First-principles data

At the r2SCAN + spin-orbit coupling level, rhombohedral SrHf4As6O24 (R-3) shows a valence spin splitting of 0.00 meV, a valence spin splitting coefficient α of 0.00 eV Å, a conduction spin splitting of 0.00 meV and a conduction spin splitting coefficient α of 0.00 eV Å.
At the r2SCAN level, YPd6Al (P4/mmm) shows a resistivity times mean free path along worst axis of 17.2 ×10⁻¹⁶ Ω m².
At the r2SCAN level, hexagonal InIrMg2 (P63/mmc) shows an absorption of a small sphere in water (400 to 700 nm) of 24 μm²/μm³ and an absorption of a small sphere in water (700 to 1350 nm) of 8.2 μm²/μm³.
At the r2SCAN level, tetragonal Au2Y (I4/mmm) shows a unscreened plasma energy of free electrons of 4.89 eV, a least unscreened plasma energy over polarisations of 4.80 eV, a lowest plasmon of 10.89 eV, a sunlight absorbed by an opaque piece of 47 %, a daylight through a 10 nm film of 27 % and a width of hyperbolic range of 0.00 eV.
According to r2SCAN, orthorhombic MnK2Se2 (Ibam) has a mean field temperature of 682 K and a Curie Weiss temperature of -702 K.
At the r2SCAN level, monoclinic ZnLiF4 (P21/c) shows a distance to the next valence band of its spin of 0.10 eV and a distance to the valence top of the other spin of 0.13 eV.
According to r2SCAN + spin-orbit coupling, tetragonal La8O8Te3Se (P4/mmm) has a valence spin splitting of 0.00 meV, a valence spin splitting coefficient α of 0.00 eV Å, a conduction spin splitting of 0.00 meV and a conduction spin splitting coefficient α of 0.00 eV Å.
At the r2SCAN level, monoclinic Bi2AuPd2 (C2/m) shows a unscreened plasma energy of free electrons of 4.70 eV, a least unscreened plasma energy over polarisations of 4.49 eV, a lowest plasmon of 9.69 eV, a plasmonic quality −ε1/ε2 at 633 nm of 0.26, a sunlight absorbed by an opaque piece of 34 % and a daylight through a 10 nm film of 19 %.
According to r2SCAN, orthorhombic CrTaZr (Imma) has a colour CIELAB (L*) of 82, a colour CIELAB (a*) of 0.00, a colour CIELAB (b*) of 6 and a colour CIELAB (C*) of 6.
At the r2SCAN level, orthorhombic MgK2HF3 (Immm) shows an electrons per atom (filled shells, K 3p) of 6.0, a band centre from the valence band top (filled shells, K 3p) of -11.88 eV, an electrons per atom (filled shells, H 1s) of 1.7, a band centre from the valence band top (filled shells, H 1s) of -0.54 eV, an electrons per atom (filled shells, F 2p) of 5.8 and a band centre from the valence band top (filled shells, F 2p) of -3.24 eV.
According to r2SCAN, monoclinic HfO2 (P21/c) has a shear modulus of 103 GPa, a Young's modulus of 265 GPa, a Poisson ratio of 0.29, a density of 10.1 g/cm³, a hydrostatic bulk modulus of 196 GPa and a universal anisotropy index of 0.58. As measured, it has a shear modulus of 109.2 GPa (powder, sonic resonance at room temperature), a Young's modulus of 240 GPa (monoclinic, 298 K), a density of 10.108 g/cm³ (monoclinic, baddeleyite type, 298 K, X-ray density) and a bulk modulus of 195 GPa (X-ray diffraction under pressure). As measured, HfO2 (phase not stated) has a Poisson's ratio of 0.25 (bulk value).
According to r2SCAN+rVV10, triclinic C6H10N3O6PZn (P-1) has an electrons per atom (filled shells, Zn 3d) of 9.9, a band centre from the valence band top (filled shells, Zn 3d) of -4.15 eV, an electrons per atom (filled shells, C 2p) of 2.6, a band centre from the valence band top (filled shells, C 2p) of -5.22 eV, an electrons per atom (filled shells, P 3p) of 1.1 and a band centre from the valence band top (filled shells, P 3p) of -5.32 eV.